Benchmark for Eu3Bi2S4F4 (I4/mmm)

Net moment: calculated: r2SCAN+rVV10 1.565 μB/atom; HSE06+D3(BJ) 1.587 μB/atom; rVV10 1.552 μB/atom; r2SCAN+D3(BJ) 1.584 μB/atom | measured: 1.291 μB (saturation moment per atom, polycrystal, saturation value of a Brillouin fit to M(H) at 5 K)
Lattice constant c: calculated: rVV10 32.32 Å | measured: 32.433 Å (tetragonal 3244-type, 300 K, powder XRD)
Lattice constant a: calculated: rVV10 4.098 Å | measured: 4.077 Å (tetragonal 3244-type, 300 K, powder XRD)